PET-MAD-S 1.6+D3(BJ) (machine-learned potential) run on Ne [Im-3m, no. 229] finished: mean atomic volume = 17.0 A^3/atom
r2SCAN+rVV10 run on PtTaF6 [C2/m, no. 12] finished: mean atomic volume = 14.4 A^3/atom
GFN1-xTB (tight binding) run on brookite TiO2 [Pbca], +0.75% uniaxial strain along [100] finished: mean atomic volume = 9.6 A^3/atom; vs measured: unstrained TiO2 (Pbca): volume 10.72 Å³/atom (diffraction)
PET-OMAD-S (machine-learned potential) run on RbYBiH [R3m, no. 160] finished: mean atomic volume = 36.1 A^3/atom
r2SCAN run on MgCdTe2 [R3m] finished: mean atomic volume = 34.5 A^3/atom
r2SCAN run on BiTaO4 [Cmcm, no. 63] finished: mean atomic volume = 17.6 A^3/atom; vs measured: BiTaO4 (Pnna): volume 13.72 Å³/atom (diffraction)
PET-MAD-S 1.6+D3(BJ) (machine-learned potential) run on Cu2CdGeS2Te2 [Fmm2, no. 42], uniaxial strain ε = +1.5% along [001] finished: mean atomic volume = 23.6 A^3/atom
r2SCAN run on KBrCl6 [C2/m] finished: mean atomic volume = 31.6 A^3/atom
PET-OMat-S (machine-learned potential) run on TiTaCu5Pt [Pmm2, no. 25] finished: mean atomic volume = 13.9 A^3/atom
r2SCAN run on Ag2CdSnS4 [Ama2, no. 40] finished: mean atomic volume = 24.6 A^3/atom
r2SCAN run on CsBrCl2 [P6_3/mmc, no. 194], +2% isotropic strain within the (0001) plane finished: mean atomic volume = 51.6 A^3/atom
HSE06 run on Ag3Te6BrCl2 [P1, no. 1], pressurized to 6 GPa finished: mean atomic volume = 25.0 A^3/atom
LDA run on C26H8Cl2F14N2O4 [P-1, no. 2] finished: mean atomic volume = 10.3 A^3/atom
rev-vdW-DF2 run on Ba2SOCl2 [C2, no. 5] finished: mean atomic volume = 28.1 A^3/atom
r2SCAN run on GdCoPb5 [P4/mmm, no. 123] finished: mean atomic volume = 26.6 A^3/atom
r2SCAN run on CsCrS2O8 [P-3, no. 147] finished: mean atomic volume = 14.9 A^3/atom